Simulation summary

| Compound | Symmetry | Case | Theory | Result | expt. |
|---|---|---|---|---|---|
| rhombohedral antimony | #166 | - | PET-OMAD-S (machine-learned potential) | atomic volume 29.8 Å³ per atom | volume 29.99 Å³/atom (78 K, diffraction) |
| WIn₈SSe₆ | #156 | +2.25% shear strain between [1-100] and [11-20] | r2SCAN+rVV10 | mean density of states in a window of roughly ±0.4 eV centred on E_F 0.230 states/eV per atom; E_strained − E_unstrained 0.667 meV per atom; σ_shear 0.335 GPa | - |
| GaB₂N₂P | #156 | at 16 GPa | DFT (PBEsol) | hole effective mass (harmonic mean over directions) 0.368 m_0 | - |
| CrMo₅Zr₂N₈ | #10 | +1.2% biaxial strain in the (001) plane | DFT (PBEsol) | maximum first-shell bond length around zirconium 2.272 Å; ε_zz (z normal to the (001) plane) -0.589 % | - |